DFT results

Q: What does DFT-r2SCAN give for cubic dirubidium selenide (at 0.5 GPa) (remark: doubtful)?
A: The reciprocal of the direction-averaged inverse hole effective mass is 2.553 mₑ.

Task: estimate the DFT-PBEsol result for zinc blende boron monoarsenide (+2.4% biaxial strain in the (111) plane, other dimensions held).
Answer: reciprocal of the direction-averaged inverse hole effective mass 0.246 mₑ, elastic strain energy 16.82 meV atom⁻¹ and mean in-plane stress σ_∥ (positive = tensile) 8.195 GPa

Q: What does TASK give for sodium magnesium arsenide (NaMgAs) (P4/nmm)?
A: The reciprocal of the direction-averaged inverse hole effective mass is 0.512 mₑ.

Q: What does GLLB-SC give for GaBPSb (P3m1)?
A: The reciprocal of the direction-averaged inverse hole effective mass is 0.240 mₑ.

Q: What does DFT-PBEsol give for lithium barium arsenide (LiBaAs) (P-6m2) (at 0.5 GPa)?
A: The reciprocal of the direction-averaged inverse hole effective mass is 0.129 mₑ.

Q: What does optB88-vdW give for K2NiF4-type dibarium stannate (-0.8% uniaxial strain along [001]) (remark: doubtful)?
A: The reciprocal of the direction-averaged inverse hole effective mass is 1.397 mₑ.

Q: What does PW91 give for GaScInN3 (I4mm) (remark: doubtful)?
A: The reciprocal of the direction-averaged inverse hole effective mass is 0.586 mₑ.

Q: What does DFT-PBEsol give for β-cristobalite silicon(IV) oxide (I-42d) (-1% uniaxial strain along [001])?
A: The reciprocal of the direction-averaged inverse hole effective mass is 3.123 mₑ, the elastic strain energy is 0.416 meV atom⁻¹ and the uniaxial stress σ (positive in tension) is -0.721 GPa.

Task: estimate the DFT (LDA) result for NaCl-type calcium monosulfide (-0.75% biaxial strain in the (001) plane).
Answer: reciprocal of the direction-averaged inverse hole effective mass 0.447 mₑ, elastic strain energy 1.319 meV atom⁻¹ and mean in-plane stress σ_∥ (positive = tensile) -1.345 GPa

Task: estimate the DFT-PBE result for Al2PAs (P-4m2) (+1% biaxial strain in the (001) plane).
Answer: reciprocal of the direction-averaged inverse hole effective mass 0.276 mₑ, elastic strain energy 1.616 meV atom⁻¹ and mean in-plane stress σ_∥ (positive = tensile) 1.153 GPa

Task: estimate the DFT-PBE result for TiSiC2 (P-4m2).
Answer: reciprocal of the direction-averaged inverse hole effective mass 1.214 mₑ

Q: What does DFT-PBE give for gallium aluminum nitride (GaAlN2) (P3m1) (on the lattice of InAlN2)?
A: The reciprocal of the direction-averaged inverse hole effective mass is 0.471 mₑ.

Task: estimate the DFT (LDA) result for scandium copper sulfide (ScCuS2) (P3m1).
Answer: reciprocal of the direction-averaged inverse hole effective mass 0.364 mₑ

Task: estimate the DFT-PBEsol result for zinc telluride (+1% uniaxial strain along [111]).
Answer: reciprocal of the direction-averaged inverse hole effective mass 0.184 mₑ, Voigt–Reuss–Hill shear modulus 24.10 GPa, VRH Young's modulus 62.43 GPa, elastic strain energy 0.401 meV atom⁻¹ and ν_VRH 0.295
Experiment gives unstrained ZnTe (F-43m) a hole mass of 0.65 m_e (298 K), a shear modulus of 23.4 GPa, a Young's modulus of 61.1 GPa and a Poisson's ratio of 0.31.

Task: estimate the DFT-PBEsol result for SnSiO4 (I41md).
Answer: reciprocal of the direction-averaged inverse hole effective mass 1.372 mₑ, Voigt–Reuss–Hill shear modulus 94.97 GPa, VRH Young's modulus 248.5 GPa, maximum zone-centre phonon frequency ω_max of the modelled cell 854.9 1/cm, ν_VRH 0.308 and longitudinal sound velocity v_l (polycrystalline) 7.677 km/s

Q: What does DFT-PBE give for bismuth oxyselenide (I4/mmm)?
A: The reciprocal of the direction-averaged inverse hole effective mass is 0.490 mₑ.
As measured, it has a hole mass of 0.3 m_e (single crystal, transverse, ARPES).

Task: estimate the MS2 result for MgZnSe2 (P3m1) (-1% biaxial strain in the (0001) plane).
Answer: reciprocal of the direction-averaged inverse hole effective mass 0.394 mₑ

Q: What does DFT-r2SCAN give for sodium azide (R-3m)?
A: The reciprocal of the direction-averaged inverse hole effective mass is 2.141 mₑ.

Task: estimate the PBE+D3 result for K2Te (Fm-3m) (-1% biaxial strain in the (001) plane) (remark: doubtful).
Answer: reciprocal of the direction-averaged inverse hole effective mass 2.449 mₑ

Q: What does DFT-PBE give for monoclinic zirconium(IV) oxide (P21/c) (at 6 GPa) (remark: doubtful)?
A: The reciprocal of the direction-averaged inverse hole effective mass is 3.410 mₑ.

Q: What does rSCAN give for cubic perovskite CsCdF3 (Pm-3m) (remark: doubtful)?
A: The reciprocal of the direction-averaged inverse hole effective mass is 1.041 mₑ.

Q: What does DFT-PBE give for zinc monoxide (at 6 GPa)?
A: The reciprocal of the direction-averaged inverse hole effective mass is 0.433 mₑ.
When ZnO (wurtzite, P63mc) at ambient pressure is measured, the hole mass is 0.59 m_e (single value).

Task: estimate the DFT-PBE result for Na4H3I (Pm-3m).
Answer: reciprocal of the direction-averaged inverse hole effective mass 1.392 mₑ, Voigt–Reuss–Hill shear modulus 11.70 GPa, VRH Young's modulus 28.75 GPa, maximum zone-centre phonon frequency ω_max of the modelled cell 509.9 1/cm, ν_VRH 0.229 and longitudinal sound velocity v_l (polycrystalline) 4.083 km/s

Task: estimate the DFT-PBEsol result for MgZnSSe (Pmm2).
Answer: reciprocal of the direction-averaged inverse hole effective mass 0.426 mₑ, Voigt–Reuss–Hill shear modulus 21.70 GPa, VRH Young's modulus 58.26 GPa, ν_VRH 0.343 and longitudinal sound velocity v_l (polycrystalline) 4.935 km/s